Calculated properties

With SCAN, we obtain for Ti2NbCo6Ni3 in R3m a density of electronic states g(E) within roughly 0.4 eV on either side of the Fermi level of 0.907 states/eV per atom. With DFT (LDA), we obtain for NiSi<sub>2</sub> in Pnnm, #58 a density of electronic states g(E) within roughly 0.4 eV on either side of the Fermi level of 0.311 states/eV per atom. Calculations on Mo<sub>2</sub>TaSi<sub>3</sub>C<sub>6</sub> in P3m1, #156 with TASK yield a density of electronic states g(E) within roughly 0.4 eV on either side of the Fermi level of 0.377 states/eV per atom. Calculations on Ni<sub>3</sub>IrTi<sub>3</sub>Si<sub>5</sub> in R3m, #160 (+2% equibiaxial strain in (0001), other strain components zero) with DFT-r2SCAN yield a density of electronic states g(E) within roughly 0.4 eV on either side of the Fermi level of 0.433 states/eV per atom, a strain energy of 12.31 meV per atom and a mean in-plane stress (negative in compression) of 6.762 GPa. With r2SCAN+rVV10, we obtain for Sn<sub>2</sub>Ag<sub>2</sub>Ca<sub>3</sub>As<sub>4</sub> in P-3m1, #164 (+0.5% biaxial strain parallel to (0001)) a density of electronic states g(E) within roughly 0.4 eV on either side of the Fermi level of 0.133 states/eV per atom, a strain energy of 0.533 meV per atom and a mean in-plane stress (negative in compression) of 0.734 GPa. With r2SCAN+D3(BJ), we obtain for VSn4Te10 in P-3m1 (-1% uniaxial strain along [11-20]) (remark: doubtful: it relaxed to a cell whose proportions differ from the given one's by over 8%) a density of electronic states g(E) within roughly 0.4 eV on either side of the Fermi level of 0.464 states/eV per atom, a DOS spin polarization near E<sub>F</sub> of 20.17 %, a maximum local spin moment of 1.978 μ_B, a strain energy of -1.782 meV per atom and an axial stress under uniaxial loading (tensile positive) of -0.193 GPa. Calculations on VTeS in P2/m (no spin) with HISS yield a density of electronic states g(E) within roughly 0.4 eV on either side of the Fermi level of 0.258 states/eV per atom. With DFT-PBEsol, we obtain for Pb4Ge7C5 in Pm a density of electronic states g(E) within roughly 0.4 eV on either side of the Fermi level of 0.288 states/eV per atom. Calculations on Cu<sub>5</sub>AuAg<sub>2</sub> in Cmmm, #65 with GAM yield a density of electronic states g(E) within roughly 0.4 eV on either side of the Fermi level of 0.266 states/eV per atom. With DFT-r2SCAN, we obtain for Ni3Ag6InSb in Cm (+1% uniaxial strain along [010]) a density of electronic states g(E) within roughly 0.4 eV on either side of the Fermi level of 0.491 states/eV per atom. Calculations on Al<sub>2</sub>Ru<sub>2</sub>TaGe in I4/mmm, #139 with HISS+SOC yield a density of electronic states g(E) within roughly 0.4 eV on either side of the Fermi level of 0.259 states/eV per atom. Calculations on Pd<sub>2</sub>PTe<sub>3</sub> in P-3m1, #164 (fixed Pd<sub>2</sub>AsTe<sub>3</sub> cell) with TM yield a density of electronic states g(E) within roughly 0.4 eV on either side of the Fermi level of 0.408 states/eV per atom. Calculations on Ba2Mg4Cu2ZnCd in P4mm with HSEsol (remark: doubtful) yield a density of electronic states g(E) within roughly 0.4 eV on either side of the Fermi level of 0.508 states/eV per atom. Calculations on Ni9AuSi2 in P4/mmm with DFT-PBEsol yield a density of electronic states g(E) within roughly 0.4 eV on either side of the Fermi level of 1.138 states/eV per atom, a DOS spin polarization near E<sub>F</sub> of -12.21 % and a maximum local spin moment of 0.163 μ_B. With optPBE-vdW, we obtain for Mo<sub>2</sub>CrVC<sub>2</sub>N<sub>2</sub> in P-3m1, #164 a density of electronic states g(E) within roughly 0.4 eV on either side of the Fermi level of 0.430 states/eV per atom. With GAM, we obtain for Cd<sub>5</sub>FeZr<sub>6</sub> in Immm, #71 (fixed Zr<sub>6</sub>FeZn<sub>5</sub> cell) a density of electronic states g(E) within roughly 0.4 eV on either side of the Fermi level of 0.638 states/eV per atom. Calculations on SnReTeS<sub>2</sub>Se in Cm, #8 (+3% biaxial strain parallel to (010)) with vdW-DF yield a density of electronic states g(E) within roughly 0.4 eV on either side of the Fermi level of 0.405 states/eV per atom. Calculations on InCdAg<sub>3</sub>Au<sub>4</sub> in P1, #1 with HSEsol yield a density of electronic states g(E) within roughly 0.4 eV on either side of the Fermi level of 0.237 states/eV per atom. With DFT-HSE06, we obtain for Co<sub>2</sub>WMnTi<sub>8</sub> in C2/m, #12 (sheared by +4.5% between the [100] and [010] axes) a density of electronic states g(E) within roughly 0.4 eV on either side of the Fermi level of 0.809 states/eV per atom. Calculations on NbMoS<sub>4</sub> in Pmma, #51 with mBEEF yield a density of electronic states g(E) within roughly 0.4 eV on either side of the Fermi level of 0.477 states/eV per atom. With N12, we obtain for IrGe<sub>4</sub> in P3<sub>1</sub>21, #152 (-4.5% equibiaxial strain in (0001), other strain components zero) a density of electronic states g(E) within roughly 0.4 eV on either side of the Fermi level of 0.254 states/eV per atom. With vdW-DF3-opt2, we obtain for NbSe<sub>2</sub> in Pa-3, #205 a density of electronic states g(E) within roughly 0.4 eV on either side of the Fermi level of 1.151 states/eV per atom and a total energy per atom referenced to the 2H (trigonal prismatic) polymorph of 430.8 meV per atom. With DFT-PBEsol, we obtain for Sn<sub>2</sub>Fe in Fddd, #70 (AFM, alternating (010) planes) a density of electronic states g(E) within roughly 0.4 eV on either side of the Fermi level of 0.828 states/eV per atom, a maximum local spin moment of 1.211 μ_B and a ΔE relative to the FM-initialized calculation of 45.66 meV per Fe atom. Experimentally, Sn2Fe (I4/mcm) has an ordered moment of 1.7 μB (for Fe, 5 K, magnetic structure in MAGNDATA). Calculations on Pd9NiAg2 in P4/mmm (-2% biaxial strain in the (001) plane) with TM yield a density of electronic states g(E) within roughly 0.4 eV on either side of the Fermi level of 1.137 states/eV per atom and a DOS spin polarization near E<sub>F</sub> of -21.91 %. Calculations on ordered W<sub>0.0625</sub>Mo<sub>0.9375</sub> in Pm-3m, #221 with r2SCAN+SOC yield a density of electronic states g(E) within roughly 0.4 eV on either side of the Fermi level of 0.608 states/eV per atom. Calculations on TaNbS4 in P-3m1 (-2% biaxial strain in the (0001) plane) with r2SCAN+D3(BJ) yield a density of electronic states g(E) within roughly 0.4 eV on either side of the Fermi level of 0.625 states/eV per atom, a strain energy of 13.35 meV per atom and a mean in-plane stress (negative in compression) of -5.857 GPa. With rev-vdW-DF2, we obtain for TaHfTeSSe<sub>2</sub> in C2/m, #12 (-1.6% biaxial strain parallel to (010)) a density of electronic states g(E) within roughly 0.4 eV on either side of the Fermi level of 0.406 states/eV per atom, a strain energy of 3.480 meV per atom and a mean in-plane stress (negative in compression) of -1.431 GPa. With DFT-PBEsol, we obtain for Mn7LiCu4 in Pmm2 (remark: doubtful) a density of electronic states g(E) within roughly 0.4 eV on either side of the Fermi level of 1.055 states/eV per atom, a DOS spin polarization near E<sub>F</sub> of 7.45 % and a maximum local spin moment of 2.252 μ_B. Calculations on GaFe<sub>2</sub>La in P6<sub>3</sub>/mmc, #194 (in the ferromagnetic phase) with optB88-vdW yield a density of electronic states g(E) within roughly 0.4 eV on either side of the Fermi level of 0.977 states/eV per atom, a DOS spin polarization near E<sub>F</sub> of -2.36 % and a maximum local spin moment of 1.051 μ_B. Calculations on MgFeMnV in P4<sub>2</sub>/mmc, #131 with r2SCAN-L (remark: doubtful) yield a density of electronic states g(E) within roughly 0.4 eV on either side of the Fermi level of 0.690 states/eV per atom, a DOS spin polarization near E<sub>F</sub> of -6.48 % and a maximum local spin moment of 3.316 μ_B. Calculations on In<sub>4</sub>Al<sub>8</sub>Fe<sub>9</sub> in P1, #1 with DFT-HSE06 yield a density of electronic states g(E) within roughly 0.4 eV on either side of the Fermi level of 0.224 states/eV per atom, a DOS spin polarization near E<sub>F</sub> of -16.87 % and a maximum local spin moment of 2.783 μ_B. With MS-PBEl, we obtain for RuMoNb<sub>6</sub> in Cmmm, #65 a density of electronic states g(E) within roughly 0.4 eV on either side of the Fermi level of 0.736 states/eV per atom.